Simulation summary

formula & space group & case & functional & remark & result & experiment \\
\hline
W3MoC4 & Cmm2 & - & r²SCAN & - & electron-phonon interaction constant lambda 0.164; electronic MFP λ_e (T = 300 K) 22.54 nm & - \\
Sc3WO & Pm-3m & - & PBEsol & - & E_f -1.08 eV/atom & - \\
monoclinic nickel tungsten oxide NiWO4 & #13 & -1% biaxial strain parallel to (001) & PBEsol0 & not the ground state & magnetization M 0.33 μB/atom & - \\
NaLiSrBr4 & Cm & at 1 GPa & PET-OMAD-S (machine-learned potential) & without LO-TO splitting & highest Γ-point phonon frequency 265 cm-1 & - \\
BaSr2CaSe4 & Cmmm & +1.5% biaxial strain in the (010) plane & r²SCAN & - & cell volume per atom 31.8 A^3/atom & - \\
hexagonal ZnTe & #186 & - & DD-r2SCANH & - & theoretical VBM–CBM gap 2.58 eV & ZnTe (P63mc): band gap 2.3 eV (nanostructure, micro-photoluminescence of single nanowires at room temperature) \\
tetragonal ordered Mg0.8Zn0.2O & #139 & -1.2% biaxial strain parallel to (001) & PBEsol & - & cell volume per atom 9.3 A^3/atom & - \\
rhombohedral CaBaAsBr & #166 & - & LDA & - & E_f -1.83 eV/atom & - \\
FePt2Hg & P4/mmm & - & HSE06 & without LO-TO splitting & highest Γ-point phonon frequency 242 cm-1 & - \\
half-Heusler SnRhTa & - & +4.5% biaxial strain parallel to (001) & r²SCAN & - & cell volume per atom 20.5 A^3/atom & - \\
MgBeSn2P4 & I-4 & - & r²SCAN & - & E_f -0.33 eV/atom & - \\
tetragonal ordered Hf0.5Ti0.5Ru & #123 & - & HSE06 & - & cell volume per atom 15.6 A^3/atom & - \\
tetragonal ordered Sn0.5Ge3.5C & #119 & -1% biaxial strain parallel to (100) & r²SCAN & - & cell volume per atom 18.9 A^3/atom & - \\
monoclinic cadmium tin sulfide CdSnS & #11 & - & PBEsol & doubtful: the cells may differ in a second way, such as a distortion that only some of them made, so their differences needn't come from the stated change & near-Fermi-level density of states (DOS, window half-width ≈ 0.4 eV) 0.261 states/eV per atom & - \\
monoclinic Mg-Ag-Al compound MgAgAl4 & #12 & +2.4% biaxial strain parallel to (001) & mBEEF & - & near-Fermi-level density of states (DOS, window half-width ≈ 0.2 eV) 0.337 states/eV per atom; ΔE vs. the undeformed cell 3.297 meV atom⁻¹; mean in-plane normal stress in the tension-positive convention 0.818 GPa & - \\
tetragonal nickel copper silicide NiCu2Si & #119 & - & PBEsol & - & E_f -0.24 eV/atom & - \\
monoclinic La4SiSeS2 & #10 & - & PET-OMat-S (machine-learned potential) & - & E_f -1.78 eV/atom & - \\
cubic ordered HfGa0.5Al0.5 & #225 & - & MACE-MPA-0 (machine-learned potential) & - & cell volume per atom 18.9 A^3/atom & - \\
hexagonal ordered Al0.25Ga0.75OF & #187 & - & LDA & - & hole effective mass m_h* harmonically averaged over directions 2.235 m0 & - \\
orthorhombic hafnium ruthenium vanadium nitride HfRuVN3 & #44 & - & PBEsol & - & lowest zone-center optical phonon frequency (negative if imaginary) 53.71 cm-1 & - \\
tetragonal praseodymium manganese silicide PrMnSi & #129 & - & HSE06 & - & magnetization M 1.45 μB/atom & - \\
FeCd2Ag & P4/mmm & +3% biaxial strain in the (001) plane & LDA & - & theoretical VBM–CBM gap 0.00 eV & - \\
monoclinic Hf3Se4Te2 & #12 & - & HSE06+D3(BJ) & - & cell volume per atom 25.5 A^3/atom & - \\
hexagonal Ba-Pt-Zn compound BaPtZn & #194 & - & HSE06 & without LO-TO splitting & highest Γ-point phonon frequency 168 cm-1 & - \\